Formula; Symmetry; Case; expt.; Theory; Remark; Result
rhombohedral La₈P₃NS₃; R3̄m; Te at the P position, substituted fraction x = 1/6; -; r²SCAN+SOC; doubtful: it includes the strain energy of another functional's geometry; substitution energy 0.51 eV
diamond cubic silicon; -; Pb substitutional, substituted fraction x = 1/54; undoped Si (diamond cubic, Fd-3m): band gap 1.1 eV; DD-r²SCANH; -; "theoretical widest gap near the Fermi level 1.083 eV; theoretical gap between filled and empty levels 1.083 eV"
orthorhombic NiCu₃; Pmmn; -; -; DFT (LDA); -; density of states within about 0.2 eV of the Fermi level 0.443 states/eV per atom
monoclinic Zr₃Nb₂N₅; C2/m; (100) face, t_film = 18.4 Å; -; DFT-HSE06; -; density of states within about 0.2 eV of the Fermi level 0.213 states/eV per atom
Hf5ZrN6; R32; neutral Zr vacancy, 48-atom cell, from the pure elements; -; vdW-DF2; doubtful: it includes the strain energy of another functional's geometry; formation energy 2.05 eV
ScInAlN3; C2/c; (010) surface, 14.0 Å film; -; rev-vdW-DF2; -; work function 4.99 eV
Rh₂AgSn₂; -; (100) film, thickness: approx. 11 Å, indexing: ordered cell, substitution: Co for outermost Rh; -; DFT-HSE06; -; magnetic moment 0.24 μB per atom
orthorhombic GaAlAsSb; Pmm2; (010) face, t_film = 10.5 Å; -; HISS; -; ionization energy 5.32 eV